Computed values

## ZrFeNiSi2 (I-4m2, no. 119)
MACE-MPA-0 (machine-learned potential) results
formation energy: -0.74 eV/atom

## NbMo2Se2Te4 (P3m1, no. 156)
r²SCAN+SOC results
remark: doubtful: it includes the strain energy of another functional's geometry
formation energy: -0.52 eV/atom

## NbIrRhPt (Pmmm, no. 47)
HSE06 results
formation energy: -0.74 eV/atom

## Cu2Ga2STe3 (C2, no. 5)
LDA results
remark: doubtful: it includes the strain energy of another functional's geometry
formation energy: -0.31 eV/atom

## GaAl4N5 (I4/m, no. 87)
PBEsol results
formation energy: -1.13 eV/atom

## SrPt3Ga2 (P6/mmm, no. 191)
LDA results
formation energy: -0.89 eV/atom

## Ti2InN (R3m, no. 160)
SevenNet-l3i5 (machine-learned potential) results
formation energy: -1.10 eV/atom

## TlSiS3 (P-31m, no. 162)
LDA results
formation energy: -0.45 eV/atom

## BaMoN2 (P4/nmm, no. 129)
r2SCAN results
formation energy: -0.64 eV/atom

## BeLi2Br4 (I-42m, no. 121)
SCAN+rVV10 results
formation energy: -1.65 eV/atom

## LaTi2Ga2 (I4/mmm, no. 139)
PBEsol results
formation energy: -0.38 eV/atom

## Pd5GaSe (P4/mmm, no. 123)
PET-MAD-S 1.6 (machine-learned potential) results
formation energy: -0.41 eV/atom

## Ca2IrH5 (I4mm, no. 107)
r²SCAN+rVV10 results
remark: doubtful: it includes the strain energy of another functional's geometry
formation energy: -0.73 eV/atom

## LaRuSn (P4/nmm)
HSE06 results
formation energy: -0.67 eV/atom

## CrP (Cmcm)
RPA@PBEsol results
remark: doubtful: it includes the strain energy of another functional's geometry
formation energy: -0.25 eV/atom
observed: CrP (Pnma): formation enthalpy = -124.2 kJ/mol (298.15 K, chemical vapour transport equilibria)

## LaHf3 (P-6m2, no. 187)
PBEsol results
formation energy: 0.12 eV/atom